Computed values

* monoclinic calcium lanthanum tantalum oxide Ca2LaTaO6 in Pc, monoclinic: HSE theoretical minimum direct band gap 5.92 eV, theoretical E_g^SOC 5.73 eV
* orthorhombic Sr5Sb2O2 in Ima2, orthorhombic: HSE theoretical minimum direct band gap 2.04 eV, theoretical E_g^SOC 1.80 eV
* zinc-blende tin carbide in F-43m, cubic: r²SCAN theoretical minimum direct band gap 0.97 eV
* Bi4As2Se3 in P-3m1: HSE theoretical minimum direct band gap 0.41 eV, theoretical E_g^SOC 0.08 eV
* orthorhombic BiSb3O4Br4 in Amm2, orthorhombic: HSE theoretical minimum direct band gap 2.48 eV
* chalcopyrite silver aluminum sulfide: HSE06+D3 theoretical minimum direct band gap 3.29 eV, theoretical E_g^SOC 3.28 eV, calculated density 4.03 g/cm3, E_hull (compound itself excluded from the hull) -47 meV/atom; vs measured: band gap 3.13 eV (chalcopyrite), band gap 3.13 eV (single crystal, room-temperature gap), density 3.94 g/cm³ (chalcopyrite)
* monoclinic ordered Ga0.25Al0.75N in Pm, monoclinic: PBE0 theoretical minimum direct band gap 5.67 eV, calculated density 4.04 g/cm3, E_hull (compound itself excluded from the hull) 4 meV/atom; vs measured: Ga0.25Al0.75N (alloy, wurtzite, P63mc): band gap 5.25 eV (film, 300 K, deep-UV photoluminescence)
* double perovskite TiMnLa2O6: r2SCAN+U theoretical minimum direct band gap 2.22 eV, theoretical E_g^SOC 2.22 eV
* triclinic strontium protactinium tungsten fluoride Sr7Pa4WF44 in P1, triclinic: HSE theoretical minimum direct band gap 2.92 eV
* orthorhombic bismuth indium oxide BiInO4 in Cmmm, orthorhombic: HSEsol theoretical minimum direct band gap 1.06 eV, calculated density 8.32 g/cm3, E_hull (compound itself excluded from the hull) 36 meV/atom
* tetragonal rubidium tin telluride Rb2SnTe5 in I4/mcm, tetragonal: HSE theoretical minimum direct band gap 1.09 eV, theoretical E_g^SOC 1.03 eV
* rock-salt lead telluride in Fm-3m, cubic: HSE theoretical minimum direct band gap 1.20 eV, theoretical E_g^SOC 0.25 eV; vs measured: smallest direct gap 0.32 eV (rocksalt, 300 K), band gap 0.3 eV (rock-salt)
* tetragonal PbGa4Sb2Te in I-42m, tetragonal: HSE06+D3 theoretical minimum direct band gap 0.46 eV, theoretical E_g^SOC 0.15 eV, calculated density 6.21 g/cm3, E_hull (compound itself excluded from the hull) 107 meV/atom
* triclinic AgSb7Te16F48 in P1, triclinic: HSE theoretical minimum direct band gap 1.01 eV
* MoTe2 in P-6m2: rev-vdW-DF2 theoretical minimum direct band gap 1.01 eV; vs measured: MoTe2 (P63/mmc): smallest direct gap 1.06 eV (spectroscopic ellipsometry)
* monoclinic neodymium copper sulfide NdCuS2 in P2_1/c, monoclinic: HSE (remark: 4f levels left out) theoretical minimum direct band gap 2.15 eV, theoretical E_g^SOC 2.14 eV
* CsLaW2O8 in C2/c: HSE theoretical minimum direct band gap 5.42 eV, calculated density 7.16 g/cm3, E_hull (compound itself excluded from the hull) -13 meV/atom
* monoclinic lead bismuth sulfide PbBi4S7 in Cm, monoclinic: HSE theoretical minimum direct band gap 1.49 eV
* Ca2In2O5 in Pnma: HSE theoretical minimum direct band gap 2.68 eV, theoretical E_g^SOC 2.67 eV
* Zn4BeS5 in I-4m2: r²SCAN theoretical minimum direct band gap 3.09 eV
* Ruddlesden–Popper Sr3Ti2O7 in I4/mmm: HSE theoretical minimum direct band gap 3.74 eV
* triclinic Cu5Na2Si4O14 in P-1, triclinic: HSE theoretical minimum direct band gap 4.04 eV
* tetragonal lithium cadmium titanium oxide Li2CdTiO4 in P4_122, tetragonal: HSE theoretical minimum direct band gap 4.57 eV
* orthorhombic rubidium gadolinium mercury sulfide RbGdHgS3 in Cmcm, orthorhombic: HSE theoretical minimum direct band gap 2.92 eV, theoretical E_g^SOC 2.87 eV